formula; symmetry; system; measured; method; remark; result
tetragonal Pt5Ni; P4/mmm; magnetic moments reversed on every other (100) plane; -; r2SCAN; -; volume 14.6 Å³ per atom
tetragonal GdAgOTe; P4/nmm; -; -; DD-r2SCANH; -; calculated band gap 2.43 eV
trigonal Ga3Al5N7Sb; P3m1; -; -; r2SCAN; -; energy of formation -1.04 eV per atom
monoclinic Pb2LaNbO6; C2/m; -; -; PBEsol; -; "hole mass (harmonic mean over directions) 0.819 m_e; shear modulus (Hill average) 35.65 GPa; Young's modulus (Hill average) 95.74 GPa; Poisson's ratio (Hill average) 0.343; longitudinal speed of sound in a polycrystal 4.292 km/s"
hexagonal CaAgAs; P-6m2; -; CaAgAs (P-62m): volume = 21.32 Å³/atom (diffraction); PBEsol; -; volume 22.4 Å³ per atom
tetragonal FeMn5; P4/mmm; -; -; PBEsol; doubtful; lowest optical phonon at the zone centre (negative if imaginary) 131.3 cm⁻¹
rhombohedral Ca2AuO2Cl; R-3m; ε_biax = -1% in the (0001) plane; -; LDA; -; "energy relative to the unstrained cell 1.521 meV/atom; mean in-plane stress, positive in tension -1.391 GPa"
Mg2HgSSe2; Cmc21; -; -; PBEsol; -; mean electron mass 0.17 electron masses
orthorhombic CoPt2NiAl4; Cmmm; -; -; PBEsol; -; density of states within about 0.2 eV of the Fermi level 0.460 states/eV per atom
tetragonal ScTaRuIn; P4mm; -; -; AM05; -; volume 18.2 Å³ per atom
monoclinic WGaP; C2; ε_biax = +3% in the (001) plane; -; optB88-vdW; -; density of states within about 0.2 eV of the Fermi level 0.319 states/eV per atom
TaCo5Zn4; P4/mmm; on the lattice of TaPd5Zn4; -; LDA; -; "density of states within about 0.2 eV of the Fermi level 1.513 states/eV per atom; spin polarisation near the Fermi level -61.63 %; largest spin moment on one atom 1.231 μB"